[DFT-LDA] orthorhombic Al2Ir intermetallic (space group #47): ΔHf = -0.6 eV/atom
[PET-OMAD-S (machine-learned potential)] orthorhombic W2Al2SO7 (space group #44): volume per atom = 11 Å3/atom
[GGA-PBEsol] tetragonal sodium lithium tantalum sulfide (Na2LiTaS4) (space group #111): lowest optical phonon frequency at Γ (imaginary shown as negative) = 41.00 cm⁻¹, mean high-frequency relative permittivity = 2.520, orientationally averaged refractive index in the long-wavelength limit = 1.588, extraordinary minus ordinary refractive index = 0.092
[GGA-PBEsol] monoclinic yttrium digermanate (Y2Ge2O7) (space group #12) (remark: doubtful: two programs disagree under PBEsol): lowest optical phonon frequency at Γ (imaginary shown as negative) = 17.38 cm⁻¹
[PET-OMat-S (machine-learned potential)] Ag2SnSTe2 (space group Cmc21): ΔHf = -0.2 eV/atom
[DFT-LDA] rhombohedral ordered AlP0.125As0.375Sb0.5 (space group #160): me* = 0.20 m_0
[PET-OMat-S (machine-learned potential)] In2Ga4P3Sb3 (space group P3m1) (remark: without LO-TO splitting): highest phonon wavenumber at q = 0 (without LO–TO splitting) = 335 cm⁻¹
[PET-OMAD-S (machine-learned potential)] rhombohedral In2B2P3Sb (space group #160) (remark: without LO-TO splitting): highest phonon wavenumber at q = 0 (without LO–TO splitting) = 723 cm⁻¹
[GGA-PBEsol] Tl2TiBr6 (space group C2/m): hole effective mass (harmonic mean over directions) = 1.233 m_0
[SCAN+rVV10] orthorhombic tridymite (SiO2) (space group C2221), +1.6% uniaxial strain along [100]: strain energy Es = 0.133 meV per atom, uniaxial stress (tension positive) = 0.640 GPa
[GGA-PBEsol] monoclinic CsC2O2 (space group #12), +2.4% axial strain in the [010] direction: volume per atom = 19 Å3/atom
[GGA-PBEsol] orthorhombic In6PSb5 (space group #21): lowest optical phonon frequency at Γ (imaginary shown as negative) = 36.59 cm⁻¹
[TASK] orthorhombic Ca2GeSe4 (space group #40): me* = 0.48 m_0
[HSE12] BaSrZn2Si2 (space group P-3m1): calculated band gap = 0.0 eV
[PET-MAD-S 1.6 (machine-learned potential)] tetragonal ordered TiIn0.2Al0.8 (space group #123): bulk elastic modulus = 109 GPa
[HSE] tetragonal iron cobalt germanide (Fe3Co4Ge) (space group #123), at a pressure of 4 GPa: density of states within about 0.2 eV of the Fermi energy = 0.129 states/eV per atom, degree of spin polarisation around EF = 99.52 %, maximum spin magnetic moment on a single atom = 3.323 Bohr magnetons
[r²SCAN] orthorhombic ordered Cs0.25Rb0.75Br0.75I0.25 (space group #38): mean high-frequency relative permittivity = 2.480, orientationally averaged refractive index in the long-wavelength limit = 1.575
[r2SCAN+rVV10] Ge3Si7 (space group Imm2), +1% uniaxial strain along [010], other dimensions held: strain energy Es = 1.191 meV per atom, uniaxial stress (tension positive) = 1.826 GPa
[PET-OMat-S (machine-learned potential)] tetragonal mercury tin lead phosphide (Hg2SnPbP4) (space group #82): C44 = 35.49 GPa, Poisson's ratio νH in the Hill approximation = 0.281, longitudinal acoustic velocity (polycrystalline average) = 3.603 km s⁻¹, transverse sound velocity vt of the polycrystalline aggregate = 1.988 km s⁻¹, elastic Debye temperature θD = 219.3 K
[PET-OMAD-S+D3(BJ) (machine-learned potential)] 2H-tungsten(IV) selenide (space group #194), +1.2% [11-20]/[1-100] shear strain (remark: without LO-TO splitting): highest phonon wavenumber at q = 0 (without LO–TO splitting) = 313 cm⁻¹; vs measured: unstrained WSe2 (P63/mmc): highest zone-centre phonon 310 cm⁻¹ (resonant Raman scattering)
[rMS-RPBEl] rhombohedral yttrium niobium phosphide (YNbP2) (space group #166): volume per atom = 19 Å3/atom
[GGA-PBEsol] rhombohedral In4BSb5 (space group #160): volume per atom = 31 Å3/atom
[GGA-PBEsol] orthorhombic Zr2Co2Ag intermetallic (space group #71): density of states within about 0.2 eV of the Fermi energy = 0.900 states/eV per atom, degree of spin polarisation around EF = -3.33 %, VRH shear modulus G = 34.80 GPa, Hill-averaged Young's modulus = 97.12 GPa, maximum spin magnetic moment on a single atom = 0.169 Bohr magnetons, Poisson's ratio νH in the Hill approximation = 0.395
[PET-OMAD-S (machine-learned potential)] monoclinic titanium indium nitride (TiIn3N4) (space group #6): VRH shear modulus G = 40.88 GPa, Hill-averaged Young's modulus = 111.2 GPa, Poisson's ratio νH in the Hill approximation = 0.361, longitudinal acoustic velocity (polycrystalline average) = 5.451 km s⁻¹, transverse sound velocity vt of the polycrystalline aggregate = 2.545 km s⁻¹, elastic Debye temperature θD = 347.9 K